Calculations on hexagonal Ti2Sn (P63/mmc) (+1% biaxial strain in the (0001) plane, other dimensions held) with PET-OMat-S (machine-learned potential) yield a strain-induced change in total energy of 3.375 meV per atom and a ⟨σ∥⟩ (tension positive) of 2.834 GPa. Calculations on γ-trisilicon tetranitride (Fd-3m) (+0.5% biaxial strain in the (001) plane) with GGA-PBE yield a strain-induced change in total energy of 0.690 meV per atom and a ⟨σ∥⟩ (tension positive) of 2.769 GPa. When unstrained CsPbBr3 (Pm-3m) is measured, the volume is 40.45 Å³/atom (diffraction). Calculations on cubic caesium lead bromide (-0.8% uniaxial strain along [111]) with SevenNet-l3i5 (machine-learned potential) yield an atomic volume of 43.4 Å³ per atom. Calculations on monoclinic Ga5AlN6 (Cm) (+2.4% biaxial strain in the (001) plane, other dimensions held) with GGA-PBE yield a mean nearest-neighbour distance of 1.973 Å, a min. Al–1NN distance of 1.932 Å and a longest Al bond length in the first coordination shell of 1.957 Å. Calculations on rhombohedral NaY2FeO6 (R-3) (+3% uniaxial strain along [0001], other dimensions held) with LDA yield an electron band mass of 1.61 m₀. Calculations on Li3PS4 (I-42m) (-0.75% biaxial strain in the (110) plane) with MACE-MPA-0 (machine-learned potential) yield a strain-induced change in total energy of 0.324 meV per atom and a ⟨σ∥⟩ (tension positive) of -0.353 GPa. Calculations on orthorhombic TiSi2O6 (C222) (C222 order with 33% unlike pairs) with r²SCAN (remark: doubtful: it includes the strain energy of another functional's geometry) yield a total energy with respect to the C222 configuration with 67% unlike-atom pairs of 14.27 meV per atom. With GGA-PBE, we obtain for CsYMg8 (C2/m) a density of electronic states g(E) within roughly 0.2 eV on either side of the Fermi level of 0.792 states/eV per atom.